compound	symmetry	case	functional	remark	result	experimental value
NiCoFe6	No. 123	-	EAM (force field)	-	softest optical mode frequency at q = 0 (negative if unstable) 104.5 1/cm	-
MoVNbSi6	No. 3	-	PET-MAD-S 1.6 (machine-learned potential)	-	arithmetic mean of the Voigt and Reuss shear moduli 148.7 GPa; E_VRH 348.4 GPa	-
MgGeN2	No. 156	-1.5% uniaxial strain along [0001]	r²SCAN	-	softest optical mode frequency at q = 0 (negative if unstable) 168.6 1/cm	-
ZrHf4C2N3	No. 44	-3% biaxial strain in the (001) plane	GGA-PBE	-	cell parameter a 3.154 Å; b 4.450 Å; lattice constant c 16.56 Å; volumetric mass density 12.45 g/cm³; mean nearest-neighbour (NN) spacing 2.226 Å; min. N–1NN distance 2.225 Å	-
orthorhombic perovskite TaNaO3	No. 62	at 6 GPa	GGA-PBEsol	-	softest optical mode frequency at q = 0 (negative if unstable) 64.99 1/cm; direction-averaged optical dielectric constant 5.323; long-wavelength refractive index n_∞ averaged over polarisation directions 2.307	-
AlYScN3	No. 156	-	PBE0	-	theoretical smallest direct gap 3.373 eV	-
MnSrSbF	No. 129	+0.75% biaxial strain in the (001) plane	r²SCAN	-	cell parameter a 4.358 Å; lattice constant c 9.401 Å; volumetric mass density 5.271 g/cm³; mean nearest-neighbour (NN) spacing 2.636 Å; min. Mn–1NN distance 2.747 Å; first-shell Mn bond distance (max.) 3.081 Å	-
TaAlBa2O6	No. 123	-	MACE-MPA-0 (machine-learned potential)	-	elastic tensor component C44 115.6 GPa; Poisson's ratio from the Hill-averaged bulk and shear moduli 0.233; longitudinal sound velocity v_l (polycrystalline) 6.208 km s⁻¹; v_t (polycrystal) 3.666 km s⁻¹; θ_D from the mean sound velocity 509.2 K	-
Mo2Te3S	-	2D form, +4.8% biaxial strain in its plane	optB88-vdW	-	strain energy per atom 53.74 meV per atom; mean in-plane 2D stress (positive = tensile) 4.638 N/m	-
HfMgO3	No. 140	-	rVV10	-	V/N 13 Å3/atom	-
GeSn9	No. 160	-	GFN1-xTB (tight binding)	without LO-TO splitting	highest optical phonon frequency at Γ 226 1/cm	-
Al6P5As	P3m1	-	GFN1-xTB (tight binding)	-	arithmetic mean of the Voigt and Reuss shear moduli 35.50 GPa; E_VRH 90.91 GPa; elastic tensor component C11 123.5 GPa; elastic tensor component C12 45.48 GPa; elastic tensor component C13 38.00 GPa; elastic tensor component C33 131.4 GPa	-
CsPt2S3	R-3m	-	BLYP	-	V/N 28 Å3/atom	-
Sn8STe7	No. 47	-1% biaxial strain in the (100) plane	GGA-PBEsol	-	cell parameter a 4.418 Å; b 8.673 Å; lattice constant c 12.32 Å; volumetric mass density 6.594 g/cm³; mean nearest-neighbour (NN) spacing 3.034 Å; min. Sn–1NN distance 2.909 Å	-
ZrHfAl4C5	No. 160	-2% biaxial strain in the (0001) plane	GGA-PBEsol	-	electronic density of states near the Fermi level (within about 0.4 eV) 0.168 states/eV per atom; strain energy per atom 14.88 meV per atom; mean in-plane stress (negative in compression) -10.40 GPa	-
Na6SiTe	No. 47	-	GGA-PBEsol	-	V/N 37 Å3/atom	-
AlN	Fm-3m	+2% uniaxial strain along [111]	GW (G0W0@PBE)	-	theoretical smallest direct gap 6.639 eV	AlN (F-43m): smallest direct gap = 5.93 eV (film, spectroscopic ellipsometry)
Al8P3As5	Pm	-3.6% uniaxial strain along [001], other dimensions held	GGA-PBEsol	-	theoretical energy band gap 1.0 eV	-
ZrSnSr2O6	No. 38	at 8 GPa	GGA-PBE	-	cell parameter a 8.113 Å; b 5.781 Å; lattice constant c 5.781 Å; volumetric mass density 5.893 g/cm³; mean nearest-neighbour (NN) spacing 2.194 Å; min. Sr–1NN distance 2.855 Å	-
AlGaN2	No. 156	P3m1 order with 12% unlike pairs	GGA-PBEsol	-	V/N 11 Å3/atom	-
GaGd3Na3As4	No. 186	-	PBE+U	-	ΔH_f -0.7 eV/atom	-
TiGeO4	No. 30	on the lattice of SnGeO4	LDA	-	theoretical smallest direct gap 2.249 eV	-
V2CN	No. 166	-	PET-OMat-S (machine-learned potential)	-	V/N 9 Å3/atom	-
CuFeSr2O6	No. 225	+1.2% uniaxial strain along [111]	CHGNet 0.3.0 (machine-learned potential)	-	V/N 12 Å3/atom	-